First-principles data

LaCuAl (Imm2) / hybrid DFT (HSE06) (remark: doubtful: it includes the strain energy of another functional's geometry) / heat of formation: -0.40 eV/atom
SrAuBi (I4_1md) / DFT (PBEsol) / heat of formation: -0.65 eV/atom
Zn4SSeTe2 (Amm2) / DFT (PBEsol) / heat of formation: -0.53 eV/atom
Sr2CuO4 (I4/mmm) / MS-PBEl / heat of formation: -1.77 eV/atom
BaAu2Ni (R-3m) / MS-B86bl / heat of formation: -0.37 eV/atom
niobium gallium carbide (R-3m) / vdW-DF2 / heat of formation: -0.40 eV/atom
LuGaB2O6 (R-3) / DFT (PBEsol) / heat of formation: -2.69 eV/atom
Lu2TaNbSe8 (P2) / PET-MAD-S 1.6 (machine-learned potential) / heat of formation: -1.24 eV/atom
VW2N3 (Cm) / DFT (r2SCAN) / heat of formation: -0.63 eV/atom
ordered GeS1.5Se0.5 (P-3m1) / HSE06+D3(BJ) / heat of formation: -0.35 eV/atom
Cu2ZnIn2Se4S (Cm) / DFT (r2SCAN) / heat of formation: -0.63 eV/atom
Mn4Rh4Bi3Sb (P-43m) / mBEEF (remark: doubtful: it includes the strain energy of another functional's geometry) / heat of formation: -0.31 eV/atom
AlTe (Fm-3m) / r²SCAN+D3(BJ) / heat of formation: -0.21 eV/atom
BeCd2HgTe4 (I-42m) / GAM / heat of formation: -0.15 eV/atom
MgYAu2Zn2 (P-3m1) / DFT (r2SCAN) / heat of formation: -0.61 eV/atom
LaAu4Ag2 (I4/mmm) / WC / heat of formation: -0.41 eV/atom
TeBiI (P3m1) / vdW-DF3-opt1 / heat of formation: -0.51 eV/atom; vs measured: formation enthalpy = -82.58 kJ/mol (298 K, EMF data of Aliev and Babanly 2008)
AlGaSb2O8 (P2) / DFT (r2SCAN) / heat of formation: -2.04 eV/atom
InSnTe (R-3m) / hybrid DFT (HSE06) (remark: doubtful: it includes the strain energy of another functional's geometry) / heat of formation: -0.29 eV/atom
SnB2O3Br2 (P31m) / SCAN+rVV10 / heat of formation: -1.54 eV/atom
ordered Sn0.5Ge0.1Si0.4 (Imm2) / PET-MAD-S 1.6 (machine-learned potential) / heat of formation: 0.13 eV/atom
Rb2Zn2H4ClF (I4/mmm) / rVV10 / heat of formation: -0.69 eV/atom
Sc4AsP2Bi (P2/m) / r²SCAN+rVV10 (remark: doubtful: it includes the strain energy of another functional's geometry) / heat of formation: -1.42 eV/atom
LuAsSSe3 (P1) / DFT (PBEsol) / heat of formation: -0.64 eV/atom
Cs2SrSn2SeS3 (Cm) / DFT (PBEsol) / heat of formation: -1.14 eV/atom
BaAu2SnTe2Se2 (C2) / MACE-MPA-0 (machine-learned potential) / heat of formation: -0.64 eV/atom
ZnSiN2 (I-42d) / MS0 / heat of formation: -0.80 eV/atom
Al2Si2O7 (C2/m) / r²SCAN+D4 / heat of formation: -3.17 eV/atom; vs measured: Al2Si2O7 (metakaolinite): formation enthalpy = -3341 kJ/mol (298 K)
NbRe4 (I4/mmm) / DFT (PBEsol) / heat of formation: 0.12 eV/atom
La2Ga2AlAs5 (I-4m2) / DFT (r2SCAN) / heat of formation: -0.65 eV/atom
Mn2YBiO6 (R3) / DFT (PBEsol) / heat of formation: -2.06 eV/atom
CsKRbIrH6 (F-43m) / DFT (r2SCAN) / heat of formation: -0.44 eV/atom